[PBE+D4] Ga₂SeS in P-6m2: E_form = -0.6 eV per atom
[PET-MAD-S 1.6 (machine-learned potential)] zinc-blende ZnS in F-43m, +0.5% uniaxial strain along [110]: volume = 20 A^3/atom [experimental value: unstrained ZnS (F-43m): volume 19.78 Å³/atom (diffraction)]
[DFT-r2SCAN] Zn₆SeTe₅ in P3m1, +1% uniaxial strain along [1-100]: electron effective mass = 0.17 m_0
[DFT-PBE] InNi₅Sr in Pnma: magnetic moment = 0.2 μB/atom
[DFT-PBEsol] lithium iron arsenide in P4/nmm, +1.5% uniaxial strain along [001]: magnetic moment = 0.1 μB/atom
[DFT-PBEsol] Al₄AuPd in R-3m, at 7.5 GPa: DOS near E_F (about ±0.2 eV) = 0.328 states/eV per atom
[r²SCAN+rVV10] VPbSSe3 in P3m1 (remark: doubtful: it includes the strain energy of another functional's geometry): E_form = -0.4 eV per atom
[revPBE] MoW₂Si₆ in C2/m (remark: doubtful: it includes the strain energy of another functional's geometry): E_form = -0.4 eV per atom
[MACE-MPA-0 (machine-learned potential)] In2BAlSb4 in P-4m2: bulk elastic modulus = 50 GPa
[HSE06@PBE] B₂CS in P3m1: theoretical E_g = 2.4 eV
[PBE+rVV10L] Sn2Ge3Te5 in Cm, +1.6% biaxial strain in the (001) plane: theoretical minimum direct band gap = 0.282 eV
[SevenNet-l3i5 (machine-learned potential)] ZrMoN2 in R-3m (remark: without LO-TO splitting): highest optical phonon frequency at Γ = 427 1/cm
[PET-OMat-S (machine-learned potential)] Co₂PdPtGe₄ in Pm: isotropic shear modulus μ (Hill approximation) = 54.11 GPa, Hill Young's modulus E_H = 143.8 GPa, polycrystalline Poisson's ratio ν (Hill average) = 0.329, longitudinal acoustic velocity (polycrystalline average) = 4.660 km/s, shear sound speed (polycrystalline) = 2.352 km/s, θ_D from elastic constants = 317.9 K
[PBE+D3(BJ)] GaIn₂Te₂S₂ in Pm: cell parameter a = 7.372 Å, lattice parameter b = 4.096 Å, c = 13.13 Å, mass density = 5.191 g/cc, mean NN distance = 2.584 Å, β (conventional cell) = 93.43 °
[DFT-r2SCAN] Al₄AsPSb₂ in Pm: electron effective mass = 0.35 m_0
[DFT-PBEsol] ScInAl2N4 in P2/m (remark: doubtful): electron effective mass = 0.54 m_0
[DFT-PBEsol] cubic cadmium sulfide in F-43m: mass density = 4.831 g/cc, mean NN distance = 2.526 Å, cell parameter a = 5.835 Å, average of the 4 shortest interatomic distances from the S site = 2.526 Å [experimental value: density 4.83 g/cm³ (cubic, 298 K), a = 5.832 Å (X-ray diffraction)]
[MEAM (force field)] hexagonal close-packed palladium: c44 = 40.24 GPa, polycrystalline Poisson's ratio ν (Hill average) = 0.376, longitudinal acoustic velocity (polycrystalline average) = 4.700 km/s, shear sound speed (polycrystalline) = 2.098 km/s, θ_D from elastic constants = 287.5 K [experimental value: Pd (Fm-3m): Poisson's ratio 0.39 (polycrystal, 295 K), longitudinal speed of sound 4372 m/s, or 4.372 km/s (polycrystal, 293 K), transverse speed of sound 1.958 km/s (298 K, quasi-isotropic), Debye temperature 267 K]
[PET-MAD-S 1.6 (machine-learned potential)] GaYS₂H₂ in Pmm2 (remark: without LO-TO splitting): highest optical phonon frequency at Γ = 1279 1/cm
[SCAN] HfMoP₂ in P-3m1: volume = 16 A^3/atom
[MACE-MPA-0 (machine-learned potential)] strontium oxide in P4/nmm: E_form = -2.6 eV per atom [experimental value: SrO (Fm-3m): formation enthalpy -3.06 eV/atom (298 K)]
[PBE+D2] VK₂AsO₆ in Fm-3m, at 9 GPa: theoretical minimum direct band gap = 0.722 eV
[DFT-r2SCAN] Zr₂LaNaO₆ in Pmma, Pmma order with 33% unlike pairs: E − E(Imm2 ordering) = -27.13 meV atom⁻¹
[DFT-PBEsol] InNaS₂ in Pna2₁: mass density = 3.141 g/cc, mean NN distance = 2.526 Å, cell parameter a = 7.046 Å, lattice parameter b = 9.036 Å, c = 6.706 Å, average of the 4 shortest interatomic distances from the Na site = 2.748 Å
[r²SCAN+D3(BJ)] Bi₄S₃Te₃ in P2/m: volume = 31 A^3/atom
[DFT-r2SCAN] brannerite-type zinc metavanadate, -1.6% biaxial strain in the (001) plane: strain energy E_s = 3.894 meV atom⁻¹, mean biaxial stress (tension positive) = -3.314 GPa
[DFT (LDA)] Zn2NBr, sheet, -1% biaxial strain in its plane: electron affinity (EA) = 3.0 eV
[DFT-PBEsol] RuNiCu in I4mm: θ_D from elastic constants = 438.0 K
[PET-MAD-S 1.6 (machine-learned potential)] Sn₅S₄Se in Immm, +2% biaxial strain in the (001) plane: volume = 26 A^3/atom
[MS2] InAlY₂N₄ in I-4m2 (remark: doubtful): electron effective mass = 0.40 m_0
[DFT-PBEsol] Hg₆CdSe₃Te₄ in R3m: volume = 32 A^3/atom
[GFN1-xTB (tight binding)] Al₂Ga₃SbAs₄ in R3m (remark: without LO-TO splitting): highest optical phonon frequency at Γ = 342 1/cm